First-principles data

1. AlN, +1% strain applied along the [0001] axis: MEAM (force field) cell volume per atom 10.5 A^3/atom [experiment: unstrained AlN (P63mc): volume = 10.43 Å³/atom (diffraction)]
2. Mg2Au4SeS7 (space group P1): PET-OMat-S (machine-learned potential) compression modulus 57 GPa
3. W₂P₃ (space group P-6m2): r²SCAN cell volume per atom 15.7 A^3/atom
4. Ti₄RuAg (space group P4/mmm): HSE06 compression modulus 141 GPa
5. CaAuMnSi₂ (space group I-4m2): PBEsol frequency of the lowest Γ-point optical mode (negative values denote imaginary frequencies) 107.0 cm^-1
6. BeTe (space group P42/mnm): LDA compression modulus 59 GPa [experiment: BeTe (F-43m): bulk modulus = 66.8 GPa]
7. SnPb₂SiO₈ (space group C2/m): PET-OMat-S (machine-learned potential) cell volume per atom 12.3 A^3/atom
8. Mg₄LaSi₃ (space group P4/mmm): r2SCAN+SOC density of states within about 0.2 eV of the Fermi energy 0.291 states/eV per atom
9. NaO₈ (space group F222): PBEsol ΔHf -0.36 eV/atom
10. Cd₂Zn₄SeS₅ (space group P1): DD-RSH-CAM computed E_gap 3.25 eV
11. MnFe2Co3 (space group P4/mmm): r²SCAN (remark: without LO-TO splitting) highest Γ-point phonon frequency 325 cm^-1
12. B₄P₂AsSb (space group Pmm2): PBEsol (remark: doubtful) mean electronic dielectric constant ε∞ 10.40, lattice thermal conductivity (κxx + κyy + κzz)/3 at 300 K 178.9 W/m·K, Tr(κL)/3 at 300 K with zero isotopic mass variance 213.6 W/m·K, zero-frequency electronic refractive index (directional average) 3.226